DFT results

NaAuO2 (Cmcm) by PBEsol -> density 7.072 g/cm^3, mean nearest-neighbour distance 2.091 angstrom, a 3.592 angstrom, lattice parameter b 11.21 angstrom, length of lattice vector c 5.877 angstrom, average distance from the Na site to its 9 nearest neighbors 2.678 angstrom
MoW3Se5Te3 (Pm, monoclinic) by PBE+D3(BJ) -> ΔE_f -0.39 eV/atom
MoZrNb2O8 (Pmm2, orthorhombic), +1.5% axial strain in the [010] direction by PBEsol -> σ_uniaxial (tensile > 0) 3.483 GPa
NaScSi2O6 (C2/c) by HSEsol -> calculated minimum direct energy gap 7.014 eV
HfNb2TiSi8 (Amm2) by PBEsol -> DOS near E_F (about ±0.4 eV) 0.412 states/eV per atom
wurtzite GaN (P63mc), on the lattice of AlN by PBEsol -> modulus of rigidity (Hill average) 107.0 GPa, E_Hill 282.9 GPa, C11 419.1 GPa, C12 206.7 GPa, C13 170.9 GPa [measured: unstrained GaN (P63mc): C13 = 106 GPa (single crystal, 300 K); unstrained GaN (hexagonal, P63mc): shear modulus = 121 GPa (Voigt average of measured single-crystal stiffnesses), Young's modulus = 305 GPa (Voigt average of measured single-crystal stiffnesses); unstrained GaN (wurtzite, P63mc): C11 = 360.7 GPa (0 K, antenna-transmission acoustic resonance), C12 = 145 GPa]
BaSr2Ti3O9 (P-3m1) by rigid-ion Morse (force field) -> lowest q = 0 optical phonon frequency ν_opt (minus sign if imaginary) 122.6 cm-1
TaBiSn2O6 (Pmm2, orthorhombic) by HSE06@PBE -> calculated minimum direct energy gap 2.867 eV
V2Li3SbO6 (C2/m, monoclinic) by MACE-MPA-0 (machine-learned potential) -> bulk modulus K 96 GPa
Cu2SnS3 (Cc), +1.2% biaxial strain in the (001) plane by SevenNet-0 (machine-learned potential) -> cell volume per atom 20.7 A^3/atom [measured: unstrained Cu2SnS3 (Cc): volume = 20.06 Å³/atom (293 K, diffraction)]
W2CsSe6 (Fd-3m, cubic) by LDA (remark: doubtful) -> DOS near E_F (about ±0.4 eV) 0.655 states/eV per atom
In4Ni2Lu (Pnma, orthorhombic) by PBE -> ΔE_f -0.26 eV/atom